orthorhombic ordered Ba0.5Sr0.5Ni2 (Immm) by r2SCAN meta-GGA (remark: without LO-TO splitting) -> highest zone-center phonon 266 cm-1
orthorhombic TiNb2VN4 (Pmm2) by PET-OMAD-S (machine-learned potential) -> shear modulus (Hill average) 162.7 GPa, Young's modulus (Hill average) 411.4 GPa, Poisson's ratio (Hill average) 0.264, longitudinal speed of sound in a polycrystal 8.319 km/s, transverse speed of sound in a polycrystal 4.711 km/s, elastic Debye temperature 732.8 K
rhombohedral KIrS2 (R3m), -1.5% uniaxial strain along [0001] by MS0 -> volume 19.9 Å³/atom
CuAlSeTe (Cc) by r2SCAN+SOC -> electron effective mass 0.14 m_e
tetragonal TaPd2Zn (P4/mmm) by r2SCAN+rVV10 -> formation energy -0.45 eV/atom
cubic SrMgSi (F-43m) by revTPSS -> energy of mixing from Mg2Si and Sr2Si in the Fm-3m structure -14.55 meV/atom
orthorhombic ordered Mg0.75Zn0.25O (Cmmm) by G0W0+BSE -> refractive index at 589 nm with excitons 1.843
trigonal KYSe2 (P-3m1) by rev-vdW-DF2 -> formation energy -1.81 eV/atom
tetragonal SrPtAl2Si (I4mm) by r2SCAN meta-GGA -> density of states within about 0.2 eV of the Fermi level 0.343 states/eV per atom, Drude plasma energy (mean over directions) 4.771 eV, Drude plasma energy (in the basal plane) 5.073 eV, Drude plasma energy (along c) 4.102 eV, resistivity times mean free path, ρλ (mean over directions) 15.52 10⁻¹⁶ Ω m², resistivity times mean free path, ρλ (in the basal plane) 13.86 10⁻¹⁶ Ω m²
monoclinic N2Te3O (Cc) by rVV10 -> formation energy 0.36 eV/atom
tetragonal PtAu3 (P4/mmm) by r2SCAN meta-GGA -> bulk modulus 178 GPa
cubic ZrGe (Fm-3m) by RPA@r2SCAN -> formation energy -0.76 eV/atom
orthorhombic Al2PBi (Pmc2_1) by PBEsol+D3(BJ) (remark: doubtful: the gap is so narrow that the bands may be inverted) -> hole mass (harmonic mean over directions) 0.240 m_e
rhombohedral ordered In0.5Al0.5P0.25As0.75 (R3m), +3.38% shear strain between [1-100] and [11-20] by PET-OMat-S+D3(BJ) (machine-learned potential) -> lowest optical phonon at the zone centre (negative if imaginary) 37.97 cm⁻¹
InGaN2 (R-3m), +1.6% biaxial strain in the (10-10) plane by HSE06 hybrid DFT -> calculated smallest direct gap 1.694 eV [lab value: In0.5Ga0.5N (alloy, wurtzite, P63mc): band gap = 1.75 eV (film, 295 K, optical absorption)]
triclinic AgAl7 (P-1) by DFT-LDA -> density of states within about 0.2 eV of the Fermi level 0.346 states/eV per atom